γ-LiBO2: theory against experiment

Lattice constant c: calculated: PBE 6.611 Å; PBEsol 6.531 Å; r²SCAN 6.536 Å | lab: 6.511 Å (γ, X-ray diffraction)
Lattice constant a: calculated: PBEsol 4.192 Å; r²SCAN 4.175 Å; PBE 4.213 Å | lab: 4.196 Å (X-ray diffraction)